First-principles data

At the r²SCAN+rVV10 level, SrScSb (P4/nmm) shows an enthalpy of formation of -0.96 eV atom⁻¹.
According to HSE06+D3, the sodium lead mercury chloride Na₂PbHg₃Cl₁₂ (C2/m, monoclinic) has a static dielectric constant κ of 6.6.
At the r²SCAN ΔSCF with a full core hole level, a surface of HO–Si–Si(O)–Br dimers strained by +1% shows a Si 2p CLS (right atom) of 1.19 eV.
At the r²SCAN+rVV10 level, the barium silver sulfide BaAg₄S₃ (P-1, triclinic) shows an enthalpy of formation of -0.68 eV atom⁻¹.
According to GGA-PBE, chalcostibite copper antimony disulphide (Pnma, orthorhombic) has a volume of 21.3 Å3/atom. As measured, it has a volume of 20.70 Å³/atom (diffraction).
At the HSE06, with the vacuum from r²SCAN+rVV10 level, a CuAlSiSe₄(001) slab (I-4, tetragonal) shows a HSE06 ionization potential of 5.46 eV and a depth of the HSE06 conduction band edge below the vacuum level at the most stable surface of 3.30 eV.
At the r²SCAN level, Cs6Pb2O5 (C2/m) shows a r2SCAN-calculated ε_inf of 3.81.
According to GGA-PBE, the Ca-Bi compound CaBi₂ (Cmcm, orthorhombic) has a magnetic moment per atom of 0.00 μB per atom.
At the r²SCAN level, Y2RuAl (Fm-3m) shows a volume of 21.5 Å3/atom.
According to r²SCANh, the barium niobium oxide Ba₅Nb₂O₁₀ (C2, monoclinic) has a theoretical minimum direct energy gap of 3.93 eV and a density of 6.15 g/cc.
At the r²SCAN+rVV10 level, La2Rh2Br (P63/mmc) shows a magnetic moment per atom of 0.00 μB per atom.
At the r²SCAN level, the Th-Pd compound ThPd₃ (Pm-3m, cubic) shows an enthalpy of formation of -0.91 eV atom⁻¹. Experimentally, ThPd3 (P63/mmc) has a formation enthalpy of -344.4 kJ/mol (high-temperature direct synthesis calorimetry).